First-principles data

KNaS (P4/nmm) | PET-OMat-S+D3(BJ) (machine-learned potential) | bulk modulus B 25 GPa
TiCu2 (P6/mmm, #191) | PET-OMAD-S (machine-learned potential) (remark: without LO-TO splitting) | highest-frequency Γ mode without LO–TO splitting 243 cm^-1
Ca4ZnIn (P4/mmm, #123) | PET-MAD-S 1.6 (machine-learned potential) | atomic volume 31.8 A^3/atom
Pd3TeS3Se2 (Cm, #8) | rVV10 | atomic volume 20.3 A^3/atom
V2AlC MAX phase (P63/mmc, #194), -3% strain along the [11-20] axis, no transverse cell relaxation | r²SCAN | calculated energy band gap 0.00 eV; vs measured: unstrained V2AlC (MAX phase, P63/mmc): band gap = 0 eV (a metal, no gap)
Ir5Cd (P4/mmm, #123) | PBEsol | near-Fermi-level density of states (DOS, window half-width ≈ 0.2 eV) 0.917 states/eV per atom | G_Hill 136.8 GPa | VRH Young's modulus 354.6 GPa | elastic stiffness constant C11 559.0 GPa | elastic stiffness constant C12 151.6 GPa | elastic stiffness constant C13 194.1 GPa
SrCaPt2Mg (Imm2, #44) | PET-MAD-S 1.6 (machine-learned potential) (remark: without LO-TO splitting) | highest-frequency Γ mode without LO–TO splitting 278 cm^-1
LiMgSb (P63mc, #186) | PET-OMat-S (machine-learned potential) | elastic stiffness constant C44 13.38 GPa | Poisson's ratio from the Hill-averaged bulk and shear moduli 0.268 | isotropic aggregate VP 3.882 km/s | isotropic aggregate VS 2.184 km/s | θD from elastic constants 248.7 K
InAl3AsSb3 (R3m), on the lattice of InAl3PSb3 | r²SCAN (remark: without LO-TO splitting) | highest-frequency Γ mode without LO–TO splitting 345 cm^-1
Ba2CaWO6 (C2/m, #12), under uniaxial strain of -2% in the [001] direction | LDA | atomic volume 14.1 A^3/atom; vs measured: unstrained Ba2CaWO6 (I4/m): volume = 14.81 Å³/atom (diffraction)
CsRbH2Br4 (I422, #97) | PBEsol | lowest zone-center optical phonon frequency (negative if imaginary) 27.87 cm^-1 | average ε∞ 2.882 | isotropically averaged refractive index n(λ → ∞) 1.698 | birefringence Δn (ne − no) -0.166
ZnTe (R3m, #160) | PBEsol | lowest zone-center optical phonon frequency (negative if imaginary) 28.61 cm^-1 | directionally averaged lattice thermal conductivity κL at room temperature 16.16 W m-1 K-1 | lattice contribution to the thermal conductivity normal to the c axis at room temperature 16.01 W m-1 K-1 | isotopically pure lattice thermal conductivity κ_pure at room temperature, averaged over x, y and z 16.76 W m-1 K-1; vs measured: ZnTe (F-43m): thermal conductivity = 18 W/(m K) (300 K); ZnTe (cubic, F-43m): thermal conductivity = 0.18 W/(cm K) (300 K)
CoNi3Pd2 (P2/m, #10) | vdW-DF | near-Fermi-level density of states (DOS, window half-width ≈ 0.2 eV) 1.333 states/eV per atom | near-EF spin polarization -77.48 % | largest local spin magnetic moment μ_spin 1.828 μB
GaAl3N3As (P3m1, #156), under biaxial strain of -2.4% in the (0001) plane | PET-OMAD-S (machine-learned potential) | energy relative to the unstrained structure 6.732 meV atom⁻¹ | average in-plane normal stress (+ tensile, − compressive) -2.830 GPa
Ba2SrY (Cmmm) | PBEsol (remark: without LO-TO splitting) | highest-frequency Γ mode without LO–TO splitting 105 cm^-1
AuSn2 (R-3m, #166), +0.75% [11-20]/[0001] shear strain | r²SCAN | lowest zone-center optical phonon frequency (negative if imaginary) 88.93 cm^-1